rock-salt lead monoselenide (Fm-3m), relaxed from the rocksalt structure by GW (G₀W₀@PBE) => theoretical lowest direct band-gap energy E_dir 0.668 eV [experimental value: smallest direct gap 0.29 eV (rocksalt, 300 K)]
Hf2ZrGeO8 (Cm) by PBEsol => theoretical lowest direct band-gap energy E_dir 3.809 eV
3C-SiC (F-43m), +1% uniaxial strain along [110] by PBEsol => theoretical lowest direct band-gap energy E_dir 4.359 eV [experimental value: unstrained SiC (3C, F-43m): smallest direct gap 6.0 eV (298 K)]
GeSi5N8 (I-4), (001) biaxial strain, ε_∥ = +1.6%, ε_⊥ = 0 by LDA => theoretical lowest direct band-gap energy E_dir 3.579 eV
rhombohedral Ba2BiTaO6, (0001) biaxial strain, ε_∥ = +2%, ε_⊥ = 0 by PBE0@PBE => theoretical lowest direct band-gap energy E_dir 4.481 eV [experimental value: Ba2BiTaO6 (R-3): band gap 3.2 eV (film, 40 nm, optical absorption)]
hafnium titanate (P21212), [100]–[010] shear strain: +3% by HSE06 => theoretical lowest direct band-gap energy E_dir 4.293 eV
CdZn4Te5 (I-4m2), +1.5% biaxial strain in the (001) plane, other dimensions held by LDA => theoretical lowest direct band-gap energy E_dir 0.974 eV
Ge3Si3N8 (P-6), +3% uniaxial strain along [1-100], other dimensions held by PBEsol => theoretical lowest direct band-gap energy E_dir 2.691 eV
Y2OTe2 (P-6m2), uniaxial strain ∥ [0001]: +2% by GW (G₀W₀@PBE) => theoretical lowest direct band-gap energy E_dir 1.280 eV
InAlSn2O6 (R3), +1% biaxial strain in the (0001) plane, other dimensions held by PBEsol => theoretical lowest direct band-gap energy E_dir 1.531 eV
Sb3GaSe4Te2, freestanding sheet by PBE0@PBE => theoretical lowest direct band-gap energy E_dir 1.545 eV
PbZnSSe (P3m1), +3% strain along [0001], no Poisson relaxation by HSE06@PBE => theoretical lowest direct band-gap energy E_dir 1.192 eV